First-principles data

K2TaBr6 (space group Fm-3m) by WC → density of states within about 0.2 eV of the Fermi level 0.840 states/eV per atom, shear modulus (Hill average) 8.37 GPa, Young's modulus (Hill average) 21.48 GPa, elastic constant C11 23.89 GPa, elastic constant C12 12.83 GPa, elastic constant C44 11.05 GPa
B2 RhGa (space group Pm-3m) by r2SCAN → elastic constant C44 79.55 GPa, Poisson's ratio (Hill average) 0.362, longitudinal speed of sound in a polycrystal 5.270 km/s, transverse speed of sound in a polycrystal 2.451 km/s, elastic Debye temperature 344.4 K
Mg2La3YO8 (space group Amm2) by DD-r2SCANH → calculated smallest direct gap 4.888 eV, median energy of the optical transitions 10.33 eV
Ru2BiO6 (space group P-31m) by r2SCAN → reflectance at 589 nm 15.75 %, refractive index at 589 nm 2.113, extinction coefficient at 589 nm 0.585, refractive index at 193 nm 2.197, extinction coefficient at 193 nm 1.742
ordered Sn0.8Si0.2S0.8Se1.2 (space group P3m1) by rev-vdW-DF2 → calculated smallest direct gap 0.526 eV
TaNb2Si2 (space group P4/mbm), +0.8% biaxial strain in the (110) plane by TM → density of states within about 0.2 eV of the Fermi level 0.610 states/eV per atom
BaSiS3 (space group C2/m), on the lattice of BaSiSe3 by PBEsol → mean electron mass 0.73 electron masses
InSb (indium antimonide) (space group Cmcm), at 4 GPa by AM05 → density of states within about 0.4 eV of the Fermi level 0.363 states/eV per atom
Sn2GeC5 (space group Amm2) by HSE06 → calculated smallest direct gap 0.585 eV
Li2Ni2TeO6 (space group C2/m) by r2SCAN (remark: not the ground state) → largest spin moment on one atom 1.632 μB
W2B (ditungsten boride) (space group I4/mcm), at 6 GPa by LDA → density of states within about 0.2 eV of the Fermi level 0.582 states/eV per atom
CoSi2 (cobalt disilicide) (space group P6/mmm) by HSE06 (remark: doubtful: it includes the strain energy of another functional's geometry) → energy relative to the I4/mcm structure 808.2 meV/atom
Y4Al3N7 (space group R3m) by HSE06 → energy of formation -1.4 eV per atom
FeC4O4 (space group Ibam), +1% uniaxial strain along [100] by r2SCAN+rVV10 → hole mass (harmonic mean over directions) 2.736 m_e, energy relative to the unstrained cell -0.043 meV/atom, uniaxial stress, positive in tension 0.248 GPa
Cu (copper) (space group R-3m) by PET-OMat-S (machine-learned potential) → volume 12 Å³ per atom [experiment: Cu (Fm-3m): volume = 11.50 Å³/atom (diffraction)]
TiPt7 (space group I4/mmm) by LAK → density of states within about 0.2 eV of the Fermi level 0.867 states/eV per atom
ordered Al0.75Ga0.25 (space group Pm-3m) by HSE06 → mean Fermi velocity 14.18 10⁵ m/s, shear modulus (Hill average) 11.21 GPa, Young's modulus (Hill average) 31.99 GPa, elastic constant C11 81.15 GPa, elastic constant C12 69.26 GPa, elastic constant C44 17.10 GPa
MnFe2Co2 (space group Fmm2) by SevenNet-0 (machine-learned potential) (remark: doubtful: it relaxed to a cell whose proportions differ from the given one's by over 8%) → lowest optical phonon at the zone centre (negative if imaginary) -59.78 cm⁻¹
ordered Mg0.5Zn0.5S0.5Se0.5 (space group Pm), +1.6% biaxial strain in the (001) plane by r2SCAN → energy relative to the unstrained cell 3.838 meV/atom, mean in-plane stress, positive in tension 1.738 GPa
CrMnAs (space group P4/nmm) by PBEsol (remark: doubtful) → net moment 0.6 μB per atom
NbTa2Pt2Al4 (space group C222), at 4 GPa by r2SCAN+SOC → calculated band gap 0.0 eV
TaNb2Mo2W6 (space group Cm), -1% biaxial strain in the (100) plane by HSE06 → volume 16 Å³ per atom
WO3 (tungsten trioxide) (space group P-421m), +4.5% shear strain between [110] and [001] by mBJ → calculated band gap 2.3 eV [experiment: unstrained WO3 (P21/c): band gap = 2.75 eV]
ordered In0.625Ga0.375Se (space group P3m1) by MACE-MPA-0+D3(BJ) (machine-learned potential) → volume 28 Å³ per atom
PtSbSe (space group Pmn21) by LDA → lowest optical phonon at the zone centre (negative if imaginary) 69.20 cm⁻¹
Pd2InTe (space group P-6m2) by HSE06 → elastic Debye temperature 223.9 K
V3PdCu (space group I4mm) by PET-OMat-S (machine-learned potential) → shear modulus (Hill average) 49.95 GPa, Young's modulus (Hill average) 136.9 GPa, elastic constant C11 229.2 GPa, elastic constant C12 157.7 GPa, elastic constant C13 143.6 GPa, elastic constant C33 234.5 GPa
Pb2SeS (space group P4/mmm) by r2SCAN → energy of formation -0.7 eV per atom
Co4CuIn (space group F-43m), spins tetrahedral by r2SCAN (remark: doubtful) → energy relative to the parallel start 288.8 meV per Co atom
K2LiTiCl6 (space group P-3m1) by r2SCAN → net moment 0.1 μB per atom
Fe3Si2 (space group R-3m) by r2SCAN → net moment 1.1 μB per atom
C9H6FNO3Se (space group P-1) by HSE12s (remark: doubtful) → hole mass (harmonic mean over directions) 3.247 m_e